Calculated properties

Formula, Space group, Method, Cell volume per atom [Å3/atom], experiment
Si₆Sr, Cmcm, PW91, 19.7, -
AlGa₃N₃P, Cm, r2SCAN, 13.1, -
Ta2NiSe5, Cmcm, PBE+D3(BJ), 21.2, -
Br₈CdHg₃, Pmm2, MACE-MPA-0+D3(BJ) (machine-learned potential), 33.3, -
tetrataenite (FeNi), -, EAM (force field), 10.3, volume = 11.49 Å³/atom (diffraction)
As₂Bi₂Se₃Te₃, Pm, PET-OMAD-S+D3(BJ) (machine-learned potential), 26.1, -
TiNiSi2, Pmmn, PET-OMat-S (machine-learned potential), 13.6, -
cubic perovskite AlLaO₃, -, PBE, 11.1, volume = 11.11 Å³/atom (diffraction)